Simulation summary

Fe₂AsSb in Amm2
functional: PBEsol
mean atomic volume: 15 A^3/atom

NiFe in R3̄m
functional: SevenNet-0 (machine-learned potential)
mean atomic volume: 11 A^3/atom
measured: NiFe (P4/mmm): volume = 11.49 Å³/atom (diffraction)

PbSn₃O₈ in Cmmm
functional: PBEsol
mean atomic volume: 13 A^3/atom

AlBAs₂ in P3m1
functional: CHGNet 0.3.0 (machine-learned potential)
mean atomic volume: 18 A^3/atom